crystal, space group, case, method, remark, result, expt.
C14H4S12, P-1, "biaxial ε∥ = -3%, (001) plane", r2SCAN+D3(BJ), -, unit-cell edge length a 5.973 Å; lattice parameter b 6.191 Å; lattice parameter c 12.37 Å; density 2.107 g cm⁻³; mean nearest-neighbour (NN) spacing 1.436 Å; smallest first-neighbour distance of hydrogen 1.083 Å, -
tungsten molybdenum sulfide (WMo2S6), -, free-standing 2D crystal, hybrid DFT (HSE06), -, unit-cell edge length a 5.463 Å; mean nearest-neighbour (NN) spacing 2.391 Å; vertical height h between the lowest and highest atoms 3.100 Å; smallest first-neighbour distance of molybdenum 2.392 Å; maximum first-shell bond length around molybdenum 2.392 Å, -
perovskite yttrium chromite, -, uniaxial strain ∥ [100]: -0.8%, DFT (r2SCAN), not the ground state, unit-cell edge length a 5.503 Å; lattice parameter b 7.566 Å; lattice parameter c 5.265 Å; density 5.723 g cm⁻³; mean nearest-neighbour (NN) spacing 2.036 Å; smallest first-neighbour distance of yttrium 2.230 Å, "YCrO3 (Pnma): a = 5.523, b = 7.536, c = 5.244 Å (powder, X-ray diffraction, on the paper's own axes); unstrained YCrO3 (Pnma): density 5780 kg/m³, or 5.78 g/cm³"
Ag4Cd2SiGeS8, Pm, "biaxial ε∥ = -1%, (001) plane", hybrid DFT (HSE06), -, unit-cell edge length a 6.567 Å; lattice parameter b 7.688 Å; lattice parameter c 7.180 Å; density 4.643 g cm⁻³; mean nearest-neighbour (NN) spacing 2.308 Å; smallest first-neighbour distance of silicon 2.122 Å, -
Zr5N4, R-3m, at 15 GPa, DFT (r2SCAN), -, unit-cell edge length a 3.176 Å; lattice parameter c 39.09 Å; density 7.474 g cm⁻³; mean nearest-neighbour (NN) spacing 2.239 Å; smallest first-neighbour distance of nitrogen 2.215 Å; maximum first-shell bond length around nitrogen 2.270 Å, -
Ti5TaCo6, Cmmm, -, DFT (r2SCAN), -, unit-cell edge length a 4.244 Å; lattice parameter b 12.73 Å; lattice parameter c 6.008 Å; density 7.918 g cm⁻³; mean nearest-neighbour (NN) spacing 2.587 Å, -
InAlPAs, I4_1md, -, DFT (r2SCAN), -, unit-cell edge length a 5.298 Å; lattice parameter c 11.36 Å; density 5.161 g cm⁻³; mean nearest-neighbour (NN) spacing 2.589 Å, -
TiWMoCo, Imm2, -0.5% uniaxial strain along [010], DFT (PBEsol), -, unit-cell edge length a 3.142 Å; lattice parameter b 4.231 Å; lattice parameter c 8.570 Å; density 11.27 g cm⁻³; mean nearest-neighbour (NN) spacing 2.635 Å; smallest first-neighbour distance of tungsten 2.635 Å, -
TlH2N, P2_1/m, "biaxial ε∥ = +0.5%, (001) plane", r2SCAN+rVV10, -, unit-cell edge length a 5.579 Å; lattice parameter b 3.509 Å; lattice parameter c 5.608 Å; density 6.869 g cm⁻³; mean nearest-neighbour (NN) spacing 1.379 Å; smallest first-neighbour distance of nitrogen 1.025 Å, -
hafnium tungsten selenide (HfWSe4), P2/m, "biaxial ε∥ = +0.75%, (001) plane", r2SCAN+rVV10, -, unit-cell edge length a 6.174 Å; lattice parameter b 3.555 Å; lattice parameter c 6.203 Å; density 8.273 g cm⁻³; mean nearest-neighbour (NN) spacing 2.584 Å; smallest first-neighbour distance of hafnium 2.642 Å, -
SiGe5O12, Cm, under an applied pressure of 6 GPa, DFT (r2SCAN), -, unit-cell edge length a 11.62 Å; lattice parameter b 9.209 Å; lattice parameter c 4.610 Å; density 4.274 g cm⁻³; mean nearest-neighbour (NN) spacing 1.686 Å; smallest first-neighbour distance of oxygen 1.592 Å, -
yttrium niobium oxide (Y5Nb2O12), C2/m, -, DFT (r2SCAN), -, unit-cell edge length a 12.35 Å; lattice parameter b 5.862 Å; lattice parameter c 7.379 Å; density 5.361 g cm⁻³; mean nearest-neighbour (NN) spacing 2.127 Å; β (conventional cell) 107.5 °, -